Simulation summary

Compound & Space group & Functional & Remark & Compression modulus [GPa] & experiment \\
\hline
Ni$_4$Ti$_3$Si$_4$ & Immm & PET-OMat-S (machine-learned potential) & - & 165 & - \\
ordered Ta$_7$Mo$_{0.5}$W$_{0.5}$ & Cmmm & SevenNet-l3i5 (machine-learned potential) & - & 203 & - \\
PdSc$_6$Si$_2$ & P$\bar{6}$2m & SevenNet-l3i5 (machine-learned potential) & - & 89 & - \\
V2MoMn & Fm-3m & PBEsol & - & 249 & - \\
Bi2InO4F & C2/m & PBEsol & - & 104 & - \\
InAg$_2$Au & I$\bar{4}$m2 & PBEsol & - & 116 & - \\
AlNiRh$_2$ & Fm$\bar{3}$m & PBEsol & - & 223 & - \\
Rb4PtAs2 & R-3m & PBEsol & - & 15 & - \\
La2PdZn & P21/m & PET-MAD-S 1.6 (machine-learned potential) & doubtful: it relaxed to a cell whose proportions differ from the given one's by over 8% & 52 & - \\
MgS & I-43m & r2SCAN & - & 45 & MgS (Fm-3m): bulk modulus 78.9 GPa \\
Nb$_2$Hf$_2$C$_3$ & C2/m & PBEsol & - & 221 & - \\
Zn$_3$STe$_2$ & Imm2 & PBEsol & - & 57 & - \\
Ni$_2$La$_3$Si$_3$ & Cmcm & MACE-MPA-0 (machine-learned potential) & - & 62 & - \\
Sc$_4$RbCs$_3$S$_8$ & R3m & PBEsol & - & 50 & - \\
Hg$_3$STe$_2$ & I$\bar{4}$m2 & Stillinger-Weber (force field) & - & 49 & - \\
Al$_4$SeS$_3$Cl$_4$ & P3m1 & HSE06+D3 & - & 22 & - \\
MgCd4Se2Te3 & R3m & PET-MAD-S 1.6 (machine-learned potential) & - & 40 & - \\
Al$_6$Cu$_5$Rh & Cmmm & PET-OMat-S (machine-learned potential) & - & 129 & - \\
Au$_2$GeSb & Pmmn & PET-MAD-S 1.6 (machine-learned potential) & - & 85 & - \\
AuRb$_3$Br$_2$ & Immm & PBEsol & - & 13 & - \\
Ca$_2$C$_3$ & Pnnm & HSE06 & - & 65 & Ca2C3 (monoclinic C2/m): bulk modulus 84 GPa (synchrotron powder XRD on decompression) \\
CsRb2Ag3P2 & R-3m & PET-OMat-S (machine-learned potential) & - & 18 & - \\
AuPdV & I4mm & r2SCAN & - & 185 & - \\
In$_2$Ag$_2$GeO$_6$ & C2/m & r2SCAN & - & 91 & - \\